Simulation summary

DFT-PBEsol run on tetragonal ZnPtY [I4mm], +1.5% [001]/[100] shear strain finished: ⟨dNN⟩ = 2.777 angstrom, shortest bond length from Y to its first coordination sphere = 2.820 angstrom, longest Y–neighbour distance in the first coordination sphere = 3.017 angstrom
PBE+U run on KVO3 [Pbcm] finished: largest atomic spin magnetic moment = 0.000 μ_B
RPBE run on trigonal Ga2NP [P3m1] finished: density of electronic states g(E) within roughly 0.2 eV on either side of the Fermi level = 0.075 states/eV per atom
DFT-PBEsol run on orthorhombic Ga3Au3Hf2 [Amm2], uniaxially strained by -0.8% along [001] finished: density of electronic states g(E) within roughly 0.2 eV on either side of the Fermi level = 0.506 states/eV per atom, strain energy Es = 0.403 meV/atom, tension-positive uniaxial stress = -0.866 GPa
BLYP run on wolframite WNiO4, +3% strain along the [100] axis, no transverse cell relaxation (remark: not the ground state) finished: largest atomic spin magnetic moment = 1.572 μ_B [measured: unstrained WNiO4 (P2/c): ordered moment 2.25 μB (single crystal, for Ni, single-crystal neutron diffraction)]
DFT-PBEsol run on trigonal PbSnZnCl6 [P312], same cell size and shape as CdSnPbCl6 (remark: doubtful) finished: mean electronic dielectric constant ε∞ = 4.817, directionally averaged long-wavelength refractive index = 2.195
DFT-PBEsol run on tetragonal Al2TlCAs [P4mm], +1% equibiaxial strain in (001) finished: perpendicular strain ε⊥ along the (001) normal = -1.054 %
PBE+U run on trigonal VCoBa2O6 [P-3m1] finished: mean atomic volume = 13.8 Å^3/atom
WC run on tetragonal NbAl [P4/mmm] finished: density of electronic states g(E) within roughly 0.2 eV on either side of the Fermi level = 0.565 states/eV per atom, Fermi velocity averaged over the Fermi surface = 5.065 10⁵ m/s
PET-OMat-S (machine-learned potential) run on rhombohedral TaLuP2Cl2 [R-3m] finished: mean atomic volume = 21.4 Å^3/atom
PBE+D3(BJ) run on beta-InSe [P6_3/mmc], +1% equibiaxial strain in (0001) finished: length of lattice vector a = 4.067 angstrom, lattice parameter c = 16.62 angstrom, ρ = 5.405 g/cm3, ⟨dNN⟩ = 2.668 angstrom, shortest bond length from Se to its first coordination sphere = 2.668 angstrom, longest Se–neighbour distance in the first coordination sphere = 2.668 angstrom [measured: unstrained InSe (P63/mmc): a = 4, c = 16.62 Å (powder, X-ray diffraction); unstrained InSe (hexagonal, P63/mmc): density 5.55 g/cm³]
PBE+D4 run on monoclinic GaAl7As8 [Pm] finished: mean atomic volume = 22.9 Å^3/atom
DFT (LDA) run on InTe [Fm-3m] (remark: without LO-TO splitting) finished: highest-frequency Γ mode without LO–TO splitting = 93 cm⁻¹
DFT-PBEsol run on L12 Ni3Si finished: mean atomic volume = 10.4 Å^3/atom
DFT (LDA) run on GeSnSeTe [R3m] (remark: doubtful: it includes the strain energy of another functional's geometry) finished: ΔEf = -0.22 eV per atom
DFT-PBE run on trigonal SnSi2C3 [P3m1] finished: CBM effective mass = 0.38 m0